Calculated properties

Q: What does GFN1-xTB (tight binding) give for NbSSe in P-3m1, no. 164 (P-3m1 ordered phase, 15% dissimilar pairs)?
A: The V/N is 17 Å^3/atom.

Q: What does DFT-PBEsol give for BaBiO2Br in I4mm?
A: The V/N is 22 Å^3/atom.

Q: What does SevenNet-0 (machine-learned potential) give for Ti2MoN3 in P-3m1 (at 1.5 GPa)?
A: The V/N is 10 Å^3/atom.

Q: What does PBE+U give for Eu₃AlSb₃ in Cmce, no. 64?
A: The V/N is 34 Å^3/atom.

Q: What does DFT-PBE give for MoP in P63/mmc (-3% uniaxial strain along [1-100])?
A: The V/N is 14 Å^3/atom.
In the lab, unstrained MoP (P-6m2) shows a volume of 14.35 Å³/atom (diffraction).

Task: estimate the SevenNet-l3i5 (machine-learned potential) result for RuPtCu₂Al₈ in C2, no. 5 (under biaxial strain of +1% in the (001) plane).
Answer: V/N 16 Å^3/atom

Task: estimate the DFT-r2SCAN result for Ga3Ge in P63/mmc.
Answer: V/N 18 Å^3/atom

Q: What does PET-OMAD-S (machine-learned potential) give for TaNb₂N₃ in Pmn2₁, no. 31 (under biaxial strain of +1.6% in the (001) plane)?
A: The V/N is 11 Å^3/atom.

Q: What does r2SCAN+rVV10 give for PbZr₃O₄F₆ in Fm-3m, no. 225 (external pressure of 12 GPa)?
A: The V/N is 11 Å^3/atom.

Q: What does DFT-PBEsol give for Cd₂ZnTe₃ in I-4m2, no. 119 (external pressure of 1 GPa)?
A: The V/N is 31 Å^3/atom.

Task: estimate the MACE-MPA-0 (machine-learned potential) result for TaNbN₂ in C2/m, no. 12 (under biaxial strain of -3% in the (001) plane).
Answer: V/N 10 Å^3/atom

Task: estimate the SevenNet-0 (machine-learned potential) result for CoCu₃Al₅ in P2/m, no. 10 (external pressure of 6 GPa).
Answer: V/N 15 Å^3/atom

Q: What does PET-MAD-S 1.6+D3(BJ) (machine-learned potential) give for SnGe2 in P-6m2 (-1% biaxial strain in the (0001) plane)?
A: The V/N is 26 Å^3/atom.

Task: estimate the DFT-PBE result for Ga₅P₂As₂Sb in R3m, no. 160 (under biaxial strain of +1.5% in the (0001) plane).
Answer: V/N 24 Å^3/atom

Q: What does DFT-PBEsol give for Na5MnO5 in C2/c (spins alternating (001) planes)?
A: The V/N is 13 Å^3/atom.

Q: What does DFT-r2SCAN give for Pt₂Co₃Si₁₀ in R-3m, no. 166?
A: The V/N is 14 Å^3/atom.

Task: estimate the DFT-PBEsol result for Fe₂In in Cmmm, no. 65 (remark: not the ground state).
Answer: V/N 14 Å^3/atom

Q: What does PET-OMat-S (machine-learned potential) give for FeCoTe₂ in Imm2, no. 44?
A: The V/N is 18 Å^3/atom.

Q: What does CHGNet 0.3.0 (machine-learned potential) give for silicon carbide (SiC) in P6₃/mmc, no. 194 (+2% [11-20] uniaxial strain)?
A: The V/N is 9 Å^3/atom.
When unstrained SiC (R3m) is measured, the volume is 10.36 Å³/atom (diffraction).

Q: What does MACE-MPA-0 (machine-learned potential) give for SnGeBi₄Te₈ in C2/m, no. 12?
A: The V/N is 33 Å^3/atom.

Task: estimate the DFT-PBE result for HfMoS₅ in I4mm, no. 107.
Answer: V/N 35 Å^3/atom

Task: estimate the PBE+D3(BJ) result for WMoS3Se in P3m1 (-2% biaxial strain in the (0001) plane).
Answer: V/N 17 Å^3/atom

Q: What does revTPSS give for SrAl₂PbO₆ in P4/mmm, no. 123?
A: The V/N is 11 Å^3/atom.

Q: What does DFT-PBE give for TaNiSi2 in I4/mmm?
A: The V/N is 14 Å^3/atom.

Task: estimate the MACE-MPA-0 (machine-learned potential) result for B2 CoFe.
Answer: V/N 12 Å^3/atom
In experiments on it, the volume is 11.66 Å³/atom (diffraction).

Q: What does DFT-PBEsol give for GeZrO4 in R-3m?
A: The V/N is 10 Å^3/atom.
When GeZrO4 (I41/a) is measured, the volume is 10.41 Å³/atom (diffraction).

Q: What does PET-OMat-S (machine-learned potential) give for Ni2InSb in Pmma (-1% uniaxial strain along [001])?
A: The V/N is 17 Å^3/atom.

Q: What does PBE+U give for Ba₃LaMn₂O₈ in Amm2, no. 38?
A: The V/N is 15 Å^3/atom.

Task: estimate the rigid-ion Morse (force field) result for Mg₆ZnO₇ in R-3m, no. 166 (under biaxial strain of +1% in the (11-20) plane).
Answer: V/N 10 Å^3/atom

Q: What does SevenNet-l3i5 (machine-learned potential) give for NbWCo₄ in P-6m2, no. 187?
A: The V/N is 12 Å^3/atom.

Q: What does DFT (LDA) give for AgLaNCl in R3m, no. 160 (under biaxial strain of +1% in the (0001) plane)?
A: The V/N is 19 Å^3/atom.

Task: estimate the DFT-PBEsol result for BeSiCO in Pm, no. 6.
Answer: V/N 9 Å^3/atom